Calculated properties

crystal & space group & system & functional & remark & result & experiment \\
\hline
CsNaNpTe₃ & P2₁/m & - & r2SCAN+rVV10 & - & theoretical band gap 0.78 eV & - \\
C₂HN₃PbS & Pbca & - & r2SCAN+rVV10 shifted to the HSE06 gap & - & refractive index at long wavelengths 2.15; electronic permittivity 4.64; refractive index at 589 nm 2.26; birefringence at long wavelengths 0.150; birefringence at 589 nm 0.173; Abbe number 14 & - \\
Y₄CoAg & F4̄3m & - & DFT (r2SCAN) & - & field gradient Vzz (Co) 5.00 ×10²¹ V/m²; field gradient's asymmetry (Co) 0.00; quadrupole coupling size (Co) 50.7 MHz; highest NQR line (Co) 10.9 MHz; field gradient Vzz (Ag) -2.93 ×10²¹ V/m²; field gradient's asymmetry (Ag) 0.00 & - \\
Mg₂NiAg & P4/mmm & - & DFT (r2SCAN) & - & colour CIELAB (L*) 80; colour CIELAB (a*) 5; colour CIELAB (b*) -9; colour CIELAB (C*) 10 & - \\
Ba₅Au₆ & Cmmm & - & DFT (r2SCAN) & - & states at the Fermi level per eV per atom of its element (Ba 5d) 0.80; states at the Fermi level per eV per atom of its element (Au 5d) 0.035 & - \\
CoPS & Pmn21 & - & DFT (r2SCAN) & - & electron density of states mass 1.4 m_e; effective density of conduction states at 300 K 4.2e+19 per cm³; distance to the next conduction band 0.00 eV; hole mass 0.43 m_e; hole density of states mass 0.68 m_e; effective density of valence states at 300 K 1.4e+19 per cm³ & - \\
Mg4Pt3 & R-3m & - & DFT (r2SCAN) & - & reflectance (450 nm) 64 %; reflectance (550 nm) 63 %; reflectance (633 nm) 66 %; reflectance (650 nm) 66 % & - \\
TlV(SO₄)₂ & R3̄ & - & r2SCAN+U & - & electrons per atom (filled shells, S 3p) 1.2; band centre from the valence band top (filled shells, S 3p) -7.50 eV; electrons per atom (filled shells, O 2p) 4.9; band centre from the valence band top (filled shells, O 2p) -4.23 eV & - \\
CaHf₂F₁₁ & Ibam & - & DFT (r2SCAN) & - & plasma frequency 0.48 eV; rms Fermi velocity 0.40 ×10⁵ m/s; resistivity times mean free path 94.9 ×10⁻¹⁶ Ω m²; lowest plasma frequency 0.42 eV; highest plasma frequency 0.51 eV; resistivity times mean free path along best axis 78.1 ×10⁻¹⁶ Ω m² & - \\
Sc₂ZrInN & P4/mmm & - & DFT (r2SCAN) & metallic, and in good metals electrons carry most of the heat & bulk over shear modulus 1.45; longitudinal sound speed 6.45 km/s; transverse sound speed 3.87 km/s; mean sound speed 4.28 km/s; Debye temperature 488 K; minimum lattice thermal conductivity 1.2 W/(m K) & - \\
MgIrF6 & R-3 & 193Ir Mössbauer spectrum & DFT (r2SCAN) & - & isomer shift against Ir metal (Ir) -1.81 mm/s & - \\
MgCl₂·2H₂O & C2/m & - & r2SCAN+rVV10 & - & distance to the next valence band 0.14 eV & - \\
C8H12O5 & P-1 & - & r2SCAN+rVV10 shifted to the HSE06 gap & - & refractive index at long wavelengths 1.62; electronic permittivity 2.63; refractive index at 589 nm 1.64; birefringence at long wavelengths 0.205; birefringence at 589 nm 0.227; Abbe number 41 & - \\
Ba₂PtAu₃ & Pmm2 & - & DFT (r2SCAN) & - & mean Bader basin volume (Ba) 26.0 Å³; mean Bader basin volume (Pt) 28.4 Å³; mean Bader basin volume (Au) 28.8 Å³ & - \\
Mg₂Au₂Ga & P4/mbm & - & DFT (r2SCAN) & - & bulk modulus 82 GPa & - \\
Zr₆FeAs₂ & P6̄2m & - & DFT (r2SCAN) & - & formation energy -0.71 eV per atom & - \\
NbWRhIr & I4̄m2 & - & DFT (r2SCAN) & - & nearest neighbours (Nb–Ir) 2.77 Å; nearest neighbours (Nb–Rh) 2.77 Å; nearest neighbours (W–Rh) 2.77 Å & - \\
alpha-MnGa₂S₄ & - & - & hybrid DFT (HSE06) & - & theoretical least direct gap 2.60 eV & MnGa2S4 (I-4): band gap = 3.47 eV (single crystal, in the basal plane, spectroscopic ellipsometry) \\
C₁₄H₁₃N₃O₆ & P2₁ & - & r2SCAN+rVV10 & - & electron effective mass 22.00 electron masses & - \\
RbTcF8 & P4/nmm & - & DFT (r2SCAN) & - & hole mass (in the ab plane) 25 m_e & - \\
ZnSn3(P2O7)2 & P21/c & - & hybrid DFT (HSE06) & - & theoretical least direct gap 3.05 eV; theoretical band gap with spin-orbit coupling 2.88 eV; theoretical least direct gap with spin-orbit coupling 3.01 eV & - \\
Ra₄SbBr₄ & C2/m & - & r2SCAN+rVV10 & - & electrons per atom (filled shells, Sb 5s) 1.8; band centre from the Fermi level (filled shells, Sb 5s) -9.05 eV; electrons per atom (filled shells, Sb 5p) 5.0; band centre from the Fermi level (filled shells, Sb 5p) -2.33 eV; electrons per atom (filled shells, Br 4p) 5.8; band centre from the Fermi level (filled shells, Br 4p) -5.81 eV & - \\
Ag3PTe4 & Pmn21 & - & r2SCAN+rVV10 & - & bulk over shear modulus 3.36; longitudinal sound speed 3.09 km/s; transverse sound speed 1.42 km/s; mean sound speed 1.60 km/s; Debye temperature 154 K; minimum lattice thermal conductivity 0.34 W/(m K) & - \\
Cs₂HgSnCl₆ & Fm3̄m & - & r2SCAN+rVV10 & - & energy above hull 88 meV/atom; cohesive energy 2.97 eV/atom; density 4.23 g/cm³; formation energy with spin-orbit coupling -1.599 eV/atom & - \\
Sr₃GaP₃ & Cmce & - & r2SCAN+rVV10 & - & distance to the next valence band 0.02 eV & - \\
AgPbBiCl₆ & P3̄1c & - & r2SCAN+rVV10 & - & theoretical band gap 2.92 eV & - \\
Zr₄PdPt & Cmmm & - & DFT (r2SCAN) & - & states at the Fermi level per eV per atom of its element (Zr 4d) 0.50; states at the Fermi level per eV per atom of its element (Pd 4d) 0.18; states at the Fermi level per eV per atom of its element (Pt 5d) 0.21 & - \\
Ba3Rh2Au2 & C2/m & - & DFT (r2SCAN) & - & volume 30.0 Å³ per atom & - \\
Na6CaI8 & Fm-3m & - & r2SCAN+rVV10 & - & mean Bader charge (Na) 0.87 e; mean Bader charge (Ca) 1.52 e; mean Bader charge (I) -0.84 e & - \\
TaO2 & P21/c & - & DFT (r2SCAN) & - & mean Bader charge (Ta) 2.57 e; mean Bader charge (O) -1.28 e & - \\
La₂RhCuAs₂O₂ & P4̄m2 & - & DFT (r2SCAN) & - & nearest neighbours (La–O) 2.39 Å; nearest neighbours (Cu–As) 2.43 Å; nearest neighbours (Rh–As) 2.43 Å & - \\
Cs₂PuBr₄ & I4/mmm & - & r2SCAN+U & - & site moments (Pu) 5.53 μB & - \\